Computed values

When Ba2LaNbO6 in C2/m (+1% uniaxial deformation along [010]) is calculated with DD-RSH-CAM+SOC, the calculated min. direct gap is 5.839 eV.
We ran optB86b-vdW on Ge3Si in R3m and found that its calculated min. direct gap is 0.356 eV.
We ran HSE06+D3(BJ) on In2Si4O11 in P-1 and found that its calculated min. direct gap is 4.209 eV, its modulus of rigidity (Hill average) is 28.19 GPa, its polycrystalline Young's modulus (Hill) is 74.41 GPa and its VRH Poisson's ratio is 0.320.
We ran r2SCAN meta-GGA on LaHO2 in P2_1/m and found that its calculated min. direct gap is 4.608 eV.
When zinc-blende MgSe in F-43m (+1.5% biaxial strain in the (111) plane) is calculated with QSGW, the calculated min. direct gap is 4.791 eV. Measurements on unstrained MgSe (zinc blende, F-43m) find a band gap of 4.05 eV (300 K).
We ran r2SCAN-L on GaAl3N4 in P-43m (+0.75% biaxial strain in the (111) plane) and found that its calculated min. direct gap is 3.626 eV. When Al0.75Ga0.25N (alloy, wurtzite, P63mc) is measured, the band gap is 5.25 eV (film, 300 K, deep-UV photoluminescence).
When MgGaBi in F-43m is calculated with HSEsol, the calculated min. direct gap is 0.458 eV and the hole effective mass (harmonic mean over directions) is 0.073 m₀.
When KLi2SbS4 in I-42m is calculated with DD-RSH-CAM, the calculated min. direct gap is 4.285 eV.
We ran TASK on BN in F-43m (+2.4% biaxial strain in the (110) plane) and found that its calculated min. direct gap is 9.616 eV. Measurements on BN (hexagonal (layered), P63/mmc) find a smallest direct gap of 6.42 eV (film, 300 K, photocurrent excitation spectroscopy).
When GaO in Immm is calculated with GGA-PBEsol, the calculated min. direct gap is 1.781 eV.
When CaMgS2 in P4/mmm (+3.6% biaxial strain in (001), no Poisson relaxation) is calculated with LC-ωPBE, the calculated min. direct gap is 7.892 eV.
When Li2SrGeSe2S2 in Fmm2 is calculated with HSE06 hybrid DFT, the calculated min. direct gap is 2.753 eV.
We ran HSE06+D3 on F in P63/m (at 2 GPa) and found that its calculated min. direct gap is 6.566 eV.
When Ti2Ge3C5 in P3m1 (lattice parameters set to Ti2Si3C5 values) is calculated with DD-r2SCANH, the calculated min. direct gap is 2.219 eV.
We ran HISS on Ga6AsSb5 in P3m1 and found that its calculated min. direct gap is 0.288 eV.
We ran HISS on Pb4MgS5 in R-3m (at 0.5 GPa) and found that its calculated min. direct gap is 1.213 eV.